First-principles data

HfTaMoC3 (space group P-3m1, trigonal), at a pressure of 5 GPa by MACE-MPA-0 (machine-learned potential) → atomic volume 11.3 Å^3/atom
TiSiC2 (space group R3m, rhombohedral) by optB88-vdW → atomic volume 12.1 Å^3/atom
Li2ZrWO6 (space group R3, rhombohedral), biaxially strained by -1.5% in the (0001) plane by PBEsol → atomic volume 10.5 Å^3/atom
WTi3O8 (space group C2/m), +0.75% biaxial strain in the (010) plane by LDA (remark: doubtful) → atomic volume 10.4 Å^3/atom
VSn2 (space group P6422, hexagonal), [0001] axis strained uniaxially by +2.4% by PET-OMat-S (machine-learned potential) → atomic volume 20.0 Å^3/atom [lab value: unstrained VSn2 (Fddd): volume = 20.24 Å³/atom (diffraction)]
ordered In1.5Ga0.5O3 (space group R3, rhombohedral) by r2SCAN → atomic volume 12.0 Å^3/atom
Mg3CuO4 (space group Pm-3m, cubic) by r2SCAN → atomic volume 9.2 Å^3/atom
ordered Si0.5Ge0.25Sn0.25 (space group R3m, rhombohedral), biaxially strained by -1.5% in the (10-10) plane by GFN1-xTB (tight binding) → atomic volume 24.1 Å^3/atom